Calculations on BeCo<sub>3</sub>O<sub>4</sub> in I-42m with WC (remark: not the ground state) yield a density of states within about 0.2 eV of the Fermi level of 1.033 states/eV per atom, a spin polarisation near the Fermi level of -52.24 % and a largest spin moment on one atom of 2.417 μB.

Calculations on O<sub>4</sub>PtRu in Cmmm with SevenNet-l3i5 (machine-learned potential) (remark: without LO-TO splitting) yield a highest zone-center phonon of 728 cm-1.

Calculations on tetragonal dimolybdenum boride in I4/mcm with revTPSS yield a calculated band gap of 0.00 eV. As measured, it has a band gap of 0 eV (a metal, no gap).

With GGA-PBEsol, we obtain for elpasolite dipotassium sodium aluminum hexafluoride a volume of 13.4 Å³/atom. Measurements on K2NaAlF6 (Fm-3m) find a volume of 13.36 Å³/atom (diffraction).

With AM05, we obtain for BaSrNb2O6 in P4/mmm (remark: doubtful) a density of states within about 0.2 eV of the Fermi level of 0.247 states/eV per atom.

With rigid-ion Morse (force field), we obtain for MgZnO2 in Pmc21 (remark: without LO-TO splitting) a highest zone-center phonon of 641 cm-1.

With GGA-PBE, we obtain for Hf2ZrTiO8 in Cm a hole mass (harmonic mean over directions) of 3.159 m_e.

With GFN1-xTB (tight binding), we obtain for CSi9 in I-4m2 (remark: doubtful: so small a gap may close between the k-points) a calculated band gap of 0.10 eV.

Calculations on AlNSn<sub>3</sub> in Pm-3m with GGA-PBEsol yield a volume of 20.7 Å³/atom.

Calculations on SnTi<sub>2</sub>Zn in Pmmm (at a pressure of 6 GPa) with PET-OMat-S (machine-learned potential) yield a volume of 16.6 Å³/atom.

With mBJ, we obtain for Au2BiS3 in P21/c a calculated band gap of 0.83 eV.

Calculations on LiCH<sub>3</sub>O<sub>3</sub> in Pna2<sub>1</sub> ((001) biaxial strain, ε<sub>∥</sub> = -1.5%, ε<sub>⊥</sub> = 0) with PBEsol+D3 yield an electron effective mass of 2.83 m_e.

Calculations on HfZr2N3 in I4/mmm with GGA-PBEsol yield a lattice constant a of 3.206 Å, a lattice constant c of 13.60 Å, a density of 9.572 g/cm³, a mean distance to the nearest neighbour of 2.238 Å, a shortest distance from Hf to its first shell of neighbours of 2.208 Å and a longest distance from Hf to its first shell of neighbours of 2.267 Å.

With DFT-LDA, we obtain for zirconium(IV) silicate (ZrSiO<sub>4</sub>) in F-43m a volume of 22.8 Å³/atom. When ZrSiO4 (I41/amd) is measured, the volume is 10.99 Å³/atom (diffraction).

Calculations on boron nitride (BN) in P6<sub>3</sub>/mmc (starting from the NiAs-type structure) with DFT-LDA (remark: doubtful: it includes the strain energy of another functional's geometry) yield a formation energy of 0.14 eV/atom. When BN (phase not stated) is measured, the formation enthalpy is -60.7 kcal/mol (powder, 298 K, combustion calorimetry).

With GGA-PBEsol, we obtain for MoN<sub>2</sub>Nb in P-3m1 a volume of 10.1 Å³/atom.

With SevenNet-0 (machine-learned potential), we obtain for CuMgNi in P3m1 (remark: without LO-TO splitting) a highest zone-center phonon of 315 cm-1.

Calculations on GaSiGe2 in P2 with GGA-PBE (remark: doubtful) yield a density of states within about 0.4 eV of the Fermi level of 0.334 states/eV per atom.

With rVV10, we obtain for ordered Ba<sub>0.5</sub>Sr<sub>0.5</sub>TiO<sub>3</sub> in Fm-3m a calculated band gap of 1.77 eV. When Ba0.5Sr0.5TiO3 (alloy, Pm-3m) is measured, the optical gap is 3.96 eV (film).

Calculations on Ni<sub>4</sub>O<sub>5</sub>Zn in Immm with SevenNet-0 (machine-learned potential) yield a volume of 9.6 Å³/atom.

Calculations on MoTaW<sub>6</sub> in P2/m (-1% isotropic strain within the (001) plane) with PET-OMAD-S (machine-learned potential) yield a volume of 15.7 Å³/atom.

Calculations on Cr2MnAl3O9 in P21 with PBE+U yield a largest spin moment on one atom of 3.820 μB.

With r²SCAN, we obtain for AlBiO<sub>3</sub> in Imma a density of 8.752 g/cm³, a mean distance to the nearest neighbour of 2.015 Å, a lattice constant a of 5.326 Å, a lattice constant b of 7.528 Å, a lattice constant c of 5.375 Å and a mean distance from the Bi site to its 12 nearest neighbours of 2.680 Å. Experimentally, AlBiO3 (perovskite, R3c) has a density of 8.201 g/cm³ (from unit-cell volume).

With GGA-PBE, we obtain for MoN in P63/mmc a volume of 10.1 Å³/atom. In experiments on MoN (P63mc), the volume is 10.01 Å³/atom (diffraction).

Calculations on B<sub>4</sub>ThV in Cmmm with BLYP (remark: doubtful: it includes the strain energy of another functional's geometry) yield a formation energy of -0.57 eV/atom.

Calculations on ordered SrZr<sub>0.5</sub>Ti<sub>0.5</sub>O<sub>3</sub> in I4/m with PBE+U yield a calculated band gap of 2.81 eV.

With HSE06@PBE, we obtain for anti-Ruddlesden-Popper Sr4Sb2O in I4/mmm a calculated smallest direct gap of 1.817 eV.

With GGA-PBE, we obtain for S<sub>4</sub>Se<sub>3</sub>Zn<sub>7</sub> in R3m (R3m site ordering, fraction of unlike pairs = 29%) an electron effective mass of 0.13 m_e.

With GW (G0W0 from PBE), we obtain for O<sub>2</sub>PbSn in Cmc2<sub>1</sub> a calculated smallest direct gap of 1.923 eV.

Calculations on TaNbN in P31m with DFT-LDA (remark: doubtful: it includes the strain energy of another functional's geometry) yield a formation energy of -1.34 eV/atom.

Calculations on NaTi4BiO8 in R3m with SevenNet-0 (machine-learned potential) yield a volume of 12.4 Å³/atom.

With PW91, we obtain for Co<sub>3</sub>Cu<sub>2</sub> in P-3m1 a density of states within about 0.2 eV of the Fermi level of 1.322 states/eV per atom, a spin polarisation near the Fermi level of -81.93 % and a largest spin moment on one atom of 1.730 μB.